At the GGA-PBEsol level, orthorhombic GaIn4Sb3N2 (Imm2, #44) shows a calculated band-gap energy of 0.00 eV.

According to GGA-PBEsol, tetragonal TiZrHf2O8 (I-4, #82) has a directionally averaged hole effective mass (harmonic mean) of 1.583 m_0.

At the r²SCAN level, SnGeO4 (Cmmm) shows a volume of 10.7 Å³/atom.

According to GGA-PBEsol, orthorhombic Ti2ScKO6 (Pmm2, #25) (pressure: 15 GPa) has a volume of 11.1 Å³/atom.

In experiments on unstrained InPt3 (Pm-3m), the volume is 15.86 Å³/atom (diffraction). According to LDA, Cu3Au-type InPt3 ((111) in-plane biaxial strain of -0.8%) has a volume of 15.5 Å³/atom.

According to GGA-PBEsol, tetragonal Zr2BaPbO6 (P4/mmm, #123) has a calculated band-gap energy of 3.31 eV.

According to vdW-DF-cx, tetragonal Hf2SrBaO6 (P4/mmm, #123) has a calculated band-gap energy of 3.59 eV.

According to GGA-PBE, trigonal InCaAs (P3m1, #156) has a K0 of 36 GPa.